DFT results

2H-SnS2 (P-3m1), -1.6% biaxial strain in the (0001) plane / BLYP+D3(BJ) / theoretical minimum direct energy gap: 1.188 eV; vs expt.: unstrained SnS2 (CdI2 type (C6), P-3m1): smallest direct gap = 2.88 eV (direct transition, optical absorption)
La3Ti2N3O4 (I-4m2) / GGA-PBEsol / theoretical minimum direct energy gap: 0.943 eV
Zn2SiO4-II / HSE06@PBE / theoretical minimum direct energy gap: 4.754 eV; vs expt.: Zn2SiO4 (willemite, R-3): band gap = 5.4 eV
ordered InP0.5As0.5 (No. 115) / LDA (remark: doubtful: the gap is so narrow that the bands may be crossed or inverted) / theoretical minimum direct energy gap: 0.085 eV
m-HfO2 / HSE03 / theoretical minimum direct energy gap: 5.412 eV; vs expt.: smallest direct gap = 5.61 eV (monoclinic, powder, 300 K, diffuse reflectance)
NbPO5 (P4/nmm) / HSE06@PBE / theoretical minimum direct energy gap: 5.668 eV
NaLaZr2O6 (No. 8) / GW (G₀W₀@PBEsol) / theoretical minimum direct energy gap: 5.629 eV
HfGe2Si3N8 (C2), -3% biaxial strain in the (001) plane / HSE06@PBE / theoretical minimum direct energy gap: 3.154 eV
LiBiHf2O6 (No. 12), +1.6% biaxial strain in the (001) plane / GGA-PBE / theoretical minimum direct energy gap: 3.341 eV
cubic perovskite CaSnO3 / GW (G₀W₀@PBE) / theoretical minimum direct energy gap: 3.800 eV
GaAs / HSE06 / theoretical minimum direct energy gap: 0.745 eV; vs expt.: band gap = 1.43 eV (sphalerite, at Γ)
Ge2SbAsS5 (No. 156) / HSE06@PBE / theoretical minimum direct energy gap: 0.747 eV